DFT results

compound & symmetry & case & method & remark & result & measured \\
\hline
rhombohedral chromium(III) fluoride (CrF$_{3}$) & R-3c & - & PBE+U & in its own antiferromagnetic order & magnetic moment per atom 0.00 μB/atom & - \\
rock-salt barium selenide & Fm-3m & - & r²SCAN & - & incompressibility 39 GPa & bulk modulus 43.4 GPa \\
B1 yttrium monosulfide & - & - & PBE & - & longitudinal acoustic velocity (v$_{L}$) 5.66 km/s; shear-wave speed 3.02 km/s; Debye temperature T$_{D}$ 342 K & longitudinal speed of sound 5794 m/s (NaCl type, polycrystal), transverse speed of sound 3.18 km/s (from the elastic constants, on a single crystal), Debye temperature 387 K (NaCl structure, from elastic constants) \\
phenacite (beryllium silicate) & - & - & r²SCAN & - & electronic dielectric constant 2.74 & - \\
rock-salt CoO & Fm-3m & - & r²SCAN+U, at 300 K with vibrations & - & V/N 9.8 Å^3/atom & volume 9.68 Å³/atom (diffraction) \\
rock-salt lithium bromide & - & - & B3LYP & - & single-crystal elastic constant C33 34.8 GPa; single-crystal elastic constant C44 19.8 GPa; single-crystal elastic constant C66 19.8 GPa & C44 19.3 GPa \\
monoclinic Cl$_{7}$Nb$_{3}$Se$_{5}$ & P2$_{1}$/m & on the r2SCAN+rVV10 structure & CAM-B3LYP & - & calculated smallest direct band-gap energy E$_{g}$,dir 4.95 eV & band gap 1.49 eV (monoclinic, 300 K) \\
C40 tantalum disilicide & - & - & PBE & - & V/N 14.7 Å^3/atom & volume 14.47 Å³/atom (diffraction) \\
zinc-blende boron phosphide & F-43m & - & optB86b-vdW & - & V/N 11.7 Å^3/atom & volume 11.77 Å³/atom (diffraction) \\
MnP-type iridium monosilicide & - & - & OFR2 & - & E$_{form}$ -0.67 eV per atom & formation enthalpy -133.89 kJ/mol \\
full-Heusler HfNi$_{2}$Sn & - & - & AM05 & - & E$_{form}$ -0.55 eV per atom & - \\
cubic europium hexaboride (EuB$_{6}$) & Pm-3m & - & PBE & - & V/N 10.2 Å^3/atom & volume 10.51 Å³/atom (diffraction) \\